Computed values

K2La2ZrSn3O12 (space group I4mm)
functional: DFT-PBE
ΔE_f: -2.37 eV/atom

(11-20)-oriented Cd1 H2 Sn1 Sr1 surface (space group P3m1, no. 156), 9.5 Å film
functional: DFT (LDA)
ionisation energy: 4.53 eV

Ga1 Ge2 Sb1 Te5 (space group P3m1, no. 156)
functional: DFT-r2SCAN
remark: doubtful: it includes the strain energy of another functional's geometry
ΔE_f: -0.07 eV/atom

LaC2, (001) film, about 13 Å thick
functional: DFT-PBEsol
density of electronic states g(E) within roughly 0.2 eV on either side of the Fermi level: 0.330 states/eV per atom

Bi1 S1 Sb3 Se3 Te2 (space group Cm, no. 8)
functional: DFT (LDA)
remark: doubtful: it includes the strain energy of another functional's geometry
ΔE_f: -0.17 eV/atom

1T-niobium(IV) selenide, sheet, 1 layer
functional: PBE+D3(BJ)
workfunction: 4.89 eV
measured: NbSe2 (P63/mmc): work function 5.9 eV

Ga2 Se1 Te1 (space group P3m1, no. 156), neutral antisite Ga on the Te sublattice (Ga(Te)) (site 1 of 2), 32-atom cell, from the pure elements
functional: revPBE+D3(BJ)
remark: doubtful: it includes the strain energy of another functional's geometry
E_f: 2.12 eV

MoSiC2 (space group P63mc)
functional: DFT-r2SCAN
remark: doubtful: the average over energy may be far from the value at the Fermi level itself, and can even change the other way
density of electronic states g(E) within roughly 0.4 eV on either side of the Fermi level: 0.419 states/eV per atom

Sn1 Te4 Zr1 (space group P-3m1, no. 164), Sb-on-Sn substitution (Sb(Sn)), 1 in 4
functional: PBE+D3(BJ)
density of electronic states g(E) within roughly 0.4 eV on either side of the Fermi level: 0.467 states/eV per atom

hawleyite (cadmium monosulfide)
functional: PET-OMAD-S (machine-learned potential)
volume: 24.7 Å^3/atom
measured: volume 24.81 Å³/atom (diffraction)

(010)-oriented Al6 Nb1 Ta1 surface (space group C2/m, no. 12), 3.9 Å film
functional: DFT-PBE
surface energy σ: 1.99 J/m^2

α-cristobalite silicon(IV) oxide (space group P41212, no. 92), neutral H at an interstitial site (H(i)), 24-atom cell
functional: DFT-PBE
total magnetic moment per cell: 1 Bohr magnetons

epsilon-Fe2N-type tungsten hemicarbide, neutral native W interstitial (W(i)), 27-atom cell
functional: DFT-PBE
density of electronic states g(E) within roughly 0.4 eV on either side of the Fermi level: 0.459 states/eV per atom

Ge1 Pb3 Sn2 (space group P3m1, no. 156)
functional: DFT-PBE
ΔE_f: 0.20 eV/atom

hexagonal InGaO3 (space group P63/mmc, no. 194)
functional: DFT-PBE
remark: doubtful: it includes the strain energy of another functional's geometry
ΔE_f: -1.64 eV/atom

HfTe2, neutral Te vacancy in a sheet, 36-atom cell, Hf-rich
functional: DFT (LDA)
remark: doubtful: it includes the strain energy of another functional's geometry
E_f: 1.43 eV